First-principles data

Sc$_3$Hf$_3$Os$_4$Ir$_2$ in #164, pair: Ir Os / a learned potential, in random cells that it relaxed and DFT didn't / ordering energy by a learned potential, in cells that it relaxed and DFT didn't 3 meV per atom
ScAlCO in #156 / HSE06 with spin-orbit coupling where it matters, at 300 K / density-of-states mass of the electrons in HSE06 2.11 mₑ
Na$_2$ZnSn$_4$Ge in #122, (103) slab / r2SCAN meta-GGA / surface energy 0.55 J/m2
Sr$_{10}$(AsO$_4$)$_6$(O$_2$) in #147 / HSE06 hybrid DFT / calculated band gap 4.28 eV
ordered Cd$_{0.5}$Zn$_{0.5}$Te$_{0.5}$Se$_{0.5}$ in #160, temperature: 300, grain: 50 / r2SCAN meta-GGA / lattice thermal conductivity in its best direction at 300 K by the Boltzmann equation in r2SCAN 7.15 W/(m K) / mean lattice thermal conductivity with one isotope of each element at 300 K by the Boltzmann equation in r2SCAN 7.03 W/(m K) / share of the heat-carrying phonons' scattering that is by four-phonon collisions at 300 K by the Boltzmann equation in r2SCAN 18.5 % / free path beyond which half of the heat is carried at 300 K by the Boltzmann equation in r2SCAN 108.7 nm / lattice thermal conductivity along a at 300 K by the Boltzmann equation in r2SCAN 7.15 W/(m K) / lattice thermal conductivity along b at 300 K by the Boltzmann equation in r2SCAN 7.15 W/(m K)
Tl$_3$CuO$_2$ in #14 / r²SCAN+U / density 8.46 g/cm³ / energy above competing phases 34 meV/atom
rhombohedral perovskite KNbO$_3$ / HSE06 hybrid DFT / calculated least direct gap 4.63 eV
ordered MgSnAs$_{1.5}$P$_{0.5}$ in #5, (30$\bar{1}$) slab / r²SCAN+rVV10 / surface energy 0.82 J/m2
Ir$_2$ZnSn$_2$ in #116 / HSE06, intrinsic part, bands filled at 300 K / spin Hall conductivity in HSE06 64 ħ/e S/cm / spin Hall conductivity in HSE06 with the spin along its own flow 60 ħ/e S/cm
FeThTe in #216 / r2SCAN meta-GGA / density 10.10 g/cm³ / energy above competing phases 480 meV/atom / cohesive energy 4.64 eV/atom
NiCo2(AsO4)2 in P21/c / r²SCAN+U / volume 11.8 Å³/atom
Ag$_3$AuIn$_2$Ga$_2$Te$_8$ in #81, temperature: 900, bands: hse06, carriers: holes, doping: 19 / AMSET without the carriers' screening of phonons (r²SCAN's bands fitted to HSE06's, with spin-orbit coupling) / Seebeck coefficient with 10¹⁹ holes per cm³ at 900 K by AMSET 401 μV/K / peak power factor with holes at 900 K by AMSET 17.2 μW/(cm K²) / peak power factor with holes at 900 K by AMSET along the best axis 19.4 μW/(cm K²) / ratio of the best axis's peak power factor with holes at 900 K by AMSET to the worst axis's at that doping 1.5 / peak figure of merit with holes at 900 K for an assumed lattice 0.98
ZnBeO2 in I-42d / HSE06 hybrid DFT / calculated band gap 4.62 eV
monoclinic VO$_2$ in #14, temperature: 300 / Boltzmann equation in r²SCAN+U (remark: without scattering by spins) / mean lattice thermal conductivity in r2SCAN+U at 300 K 5.66 W/(m K) / lattice thermal conductivity in its worst direction at 300 K by the Boltzmann equation in r2SCAN+U 5.24 W/(m K) / ratio of the best direction's lattice thermal conductivity to the worst's at 300 K by the Boltzmann equation in r2SCAN+U 1.20; vs expt.: thermal conductivity = 3.5 W/(m K) (polycrystal, 99% dense, 295 K, laser flash)
ScZrTc$_3$Ru in #186 / r2SCAN meta-GGA / shear modulus 56 GPa / Young's modulus 154 GPa
MgAuSeI in #26 / HSEsol / energy of formation -0.75 eV/atom